formula & space group & system & observed & method & remark & result \\
\hline
NiAs-type BaO & P63/mmc & Gd substituting for Ba (GdBa), sublattice concentration 1/18 & - & DFT-r2SCAN & doubtful & total spin magnetic moment of the cell 7.209 Bohr magnetons; largest atomic spin magnetic moment 6.766 Bohr magnetons \\
ordered HgS0.5Se0.5 & I-42d & (110)-oriented surface, d_slab = 10.6 Å & - & Stillinger-Weber (force field) & - & surface energy σ 0.59 J/m^2 \\
TiTaIr2 & P4/mmm & Mo substituting for Ta (MoTa), sublattice concentration 1/8 & - & DFT-HSE06 & - & substitution energy E_sub 1.02 eV \\
Ca4HfNb3N8 & R-3m & - & - & PET-OMat-S (machine-learned potential) & - & heat of formation -1.30 eV/atom \\
CuGa2AsSe2 & Cmc21 & (100)-oriented surface, d_slab = 11.9 Å & - & PET-OMAD-S (machine-learned potential) & - & surface energy σ 0.27 J/m^2 \\
Ga5N2As2Sb & R3m & - & - & TM & doubtful: it includes the strain energy of another functional's geometry & heat of formation 0.00 eV/atom \\
Cu2HgSiSSe3 & Cm & (010)-oriented surface, d_slab = 4.0 Å & - & SevenNet-l3i5 (machine-learned potential) & - & surface energy σ 0.28 J/m^2 \\
SrNi4O8 & R-3m & - & - & DFT-HSE06 & - & calculated maximum gap around the Fermi energy 1.387 eV; calculated energy gap between occupied and unoccupied states 1.387 eV; largest atomic spin magnetic moment 1.689 Bohr magnetons \\
Sc6ZrSe8 & I4/mmm & neutral Se vacancy (6-fold site), 30-atom cell, from the pure elements & - & optPBE-vdW & doubtful & formation energy E_f 3.75 eV \\
DyAgSi & P-62m & - & - & HSE12s & - & DOS within ~0.2 eV of E_F 0.113 states/eV per atom; spin polarization near the Fermi level 3.09 %; largest atomic spin magnetic moment 5.061 Bohr magnetons \\
CsZnAs & C2/m & - & - & PET-OMat-S (machine-learned potential) & - & cell volume per atom 34.4 Å3/atom \\
RbScFeCl6 & P312 & - & - & DFT-r2SCAN & - & largest atomic spin magnetic moment 3.606 Bohr magnetons \\
Hf3Zr3GaBi2 & P-62m & - & - & r2SCAN-L & doubtful: it includes the strain energy of another functional's geometry & heat of formation -0.40 eV/atom \\
Zr3SiN & Cmcm & In substituting for Si (InSi), sublattice concentration 1/6 & - & DFT-r2SCAN & - & a 3.459 Å; b-axis length 11.24 Å; c-axis length 8.693 Å; avg. dopant–NN distance (8 neighbors) 2.906 Å; ΔV_atom/V_atom 1.795 % \\
AgZn2AlTe4 & I-42m & In substituting for Al, 1 in 4 & - & GW (G0W0@r2SCAN) & - & calculated maximum gap around the Fermi energy 1.880 eV; calculated energy gap between occupied and unoccupied states 1.880 eV \\
NiPdAl2Pb2 & P-4m2 & - & - & DFT-PBEsol & - & cell volume per atom 19.5 Å3/atom \\
Ir4P3N5 & P1 & - & - & TPSS & doubtful: it includes the strain energy of another functional's geometry & formation energy referenced to the P21/c phases of IrN2 and IrP2 39.06 meV per atom \\
Nb2VO6 & P42/mnm & Ta substituting for V, 1 in 4 & - & DFT-r2SCAN & not the ground state & a 4.787 Å; c-axis length 9.001 Å; avg. dopant–NN distance (6 neighbors) 1.997 Å; ΔV_atom/V_atom 0.148 % \\
Ta5WCN5 & Pm & neutral Ta vacancy defect (VTa) (site 5 of 5), 24 atoms per supercell, pure elements as reference & - & DFT-r2SCAN & - & formation energy E_f 3.86 eV \\
In4SbTe3 & I4/mmm & (100)-oriented surface, d_slab = 15.3 Å & - & SOGGA & - & vacuum work function 4.28 eV \\
Hf3Cr2N5 & I4/mmm & (110)-oriented surface, d_slab = 8.8 Å & - & PBEsol+DMFT & - & max. long-lived d moment (PM state) 4.102 Bohr magnetons; largest instantaneous d-electron local moment 4.210 Bohr magnetons \\
Hf2TiS5Se & - & sheet & - & TASK & - & E_vac − E_VBM 6.46 eV \\
ordered Ba0.5Ca0.5TaO3 & P4/mmm & - & - & vdW-DF3-opt1 & - & DOS within ~0.4 eV of E_F 0.247 states/eV per atom \\
NiSe2 & I41/amd & (110)-oriented surface, d_slab = 9.7 Å & - & DFT-HSE06 & - & vacuum work function 5.18 eV \\
ordered In0.6Al0.4As0.2Sb0.8 & I-4m2 & (100)-oriented surface, d_slab = 8.9 Å & - & DFT-PBEsol & - & calculated lowest direct band-gap energy E_dir 0.495 eV \\
CuSeO4 & C2/c & - & CuSeO4 (Pnma): ordered moment = 0.9 μB (for Cu, give or take 0.1, at 7.2 K, by neutron diffraction, on a powder) & DFT-PBEsol & - & largest atomic spin magnetic moment 0.614 Bohr magnetons \\
FeB-type TiB & - & - & - & optB86b-vdW & - & DOS within ~0.4 eV of E_F 0.556 states/eV per atom \\
PtPd3Bi8 & R-3 & (0001)-oriented surface, d_slab = 11.7 Å & - & DFT-r2SCAN & - & DOS within ~0.2 eV of E_F 0.431 states/eV per atom \\
Pd5Zn2Si & Pbam & Cu substituting for Zn (CuZn), sublattice concentration 1/8 & - & DFT-PBEsol & - & substitution energy E_sub 0.89 eV \\
RbKAuAs & Ama2 & (110)-oriented surface, d_slab = 4.9 Å & - & vdW-DF3-opt1 & doubtful: it includes the strain energy of another functional's geometry & surface energy σ 0.49 J/m^2 \\
Ag2Cu7 & I4/mmm & (110) surface, 7.7 Å film & - & DFT (LDA) & doubtful: it includes the strain energy of another functional's geometry & surface energy σ 1.67 J/m^2 \\
HgGaAlS3Se & P1 & - & - & revPBE0 & - & calculated band gap 3.37 eV \\